Simulation summary

When NiO (NaCl type, Fm-3m) is measured, the work function is 5.55 eV. According to PBE, the (0 0 1) facet of rock-salt NiO (6.3 Å thick film) (remark: not the ground state) has an electron work function of 4.37 eV. At the PBE level, As substituting for S (site 1 of 2) in a sheet of Hf3S5Se (20% As) (remark: doubtful) shows an electron work function of 6.16 eV. According to optB88-vdW, the (10-10) facet of PdTe2 (space group #164) (10.5 Å thick film) has an electron work function of 4.85 eV. According to PBEsol, the (100) surface of LuNi2B2C (space group I4/mmm) (8.7 Å film) has an electron work function of 4.03 eV. At the vdW-DF-C09 level, the (1 0 0) facet of CoNiSi2 (space group #31) (4.8 Å thick film) shows an electron work function of 4.69 eV. According to PBE, the (1 1 0) facet of CInNZr (space group #123) (4.6 Å thick film) has an electron work function of 3.78 eV. According to PBEsol, a sheet of PdS2Se3Ta2Te (remark: doubtful) has an electron work function of 5.05 eV. According to r²SCAN, the (0 0 1) facet of MnSe2 (space group #205) (11.6 Å thick film) (remark: not the ground state; doubtful) has an electron work function of 4.84 eV. According to PBEsol, the (100) surface of LaNiBN (space group P4/nmm) (3.8 Å film) has an electron work function of 2.26 eV. At the r2SCAN+SOC level, the (101) surface of RhPt (space group P4/mmm) (20.3 Å film) shows an electron work function of 5.42 eV. According to PBE+D3, a (100) film of CaN2 (about 9 Å thick, with Ba for the outermost Ca) has an electron work function of 1.61 eV. According to rev-vdW-DF2, a sheet of TiCrTe4 (space group C2/m) (2 layers) has an electron work function of 5.13 eV. According to vdW-DF2, the (1 1 0) facet of AuInPdPt (space group #25) (9.5 Å thick film) has an electron work function of 4.75 eV. At the r²SCAN level, the (1 0 0) facet of ordered PtSn0.5Si0.5 (space group #31) (5.4 Å thick film) shows an electron work function of 4.62 eV. At the rVV10 level, a sheet of FeMnP2Te6 (space group #146) (1 monolayer) shows an electron work function of 4.67 eV. At the r²SCAN level, the (1 0 0) facet of ordered Mg0.5Zn0.5O (space group #65) (11.6 Å thick film) shows an electron work function of 6.04 eV. At the PBEsol level, the (1 1 0) facet of InNbNi2 (space group #123) (8.9 Å thick film) shows an electron work function of 4.29 eV. According to revPBE, the (0 1 0) facet of ordered Zr0.5Ti0.5Si2 (space group #38) (3.6 Å thick film) has an electron work function of 4.21 eV. According to PBE, a (100) film of NbV (about 8 Å thick, with chromium in place of the outermost vanadium) (remark: doubtful) has an electron work function of 3.64 eV. According to PBE, a (001) film of NiSi (thickness: approx. 11 Å) has an electron work function of 4.46 eV. In the lab, PtTe2 (1T, P-3m1) shows a work function of 4.65 eV (single crystal, (001) face, ultraviolet photoelectron spectroscopy). According to AM05, the (10-10) facet of 1T-PtTe2 (10.5 Å thick film) has an electron work function of 4.75 eV. At the optB88-vdW level, a (001) film of Si (about 10 Å thick, with lead in place of the outermost silicon) shows an electron work function of 3.97 eV. At the r²SCAN level, a (101) film of AlTh2 (about 9 Å thick, with gold in place of the outermost aluminum) shows an electron work function of 3.19 eV. According to r²SCAN, the (1 0 0) facet of AsLiMn (space group #129) (9.6 Å thick film) (remark: not the ground state; doubtful) has an electron work function of 3.46 eV. At the LDA level, the (11-20) surface of TaPbSe2 (space group P-6m2) (8.5 Å film) shows an electron work function of 4.37 eV. According to LDA, the (11-20) surface of AgCrSeTe (space group R3m) (7.5 Å film) has an electron work function of 4.83 eV. At the AM05 level, a (110) film of FeTi (about 12 Å thick, with zinc in place of the outermost iron) shows an electron work function of 4.31 eV. According to r²SCAN, the (1 0 0) facet of PdPtSi (space group #119) (8.1 Å thick film) has an electron work function of 5.03 eV. At the r2SCAN+SOC level, the (10-11) facet of CTa2 (space group #166) (13.2 Å thick film) (remark: doubtful: the cells may differ in a second way, such as a distortion that only some of them made, so their differences needn't come from the stated change) shows an electron work function of 4.22 eV. At the PBEsol level, the (1 1 0) facet of AuLi2Sn (space group #216) (9.1 Å thick film) shows an electron work function of 4.13 eV. At the PBE level, the (001) surface of rock-salt LaSb (space group Fm-3m) (9.8 Å film) shows an electron work function of 3.70 eV. According to PBEsol, a (11-20) film of LaLu (thickness: approx. 11 Å) has an electron work function of 2.92 eV.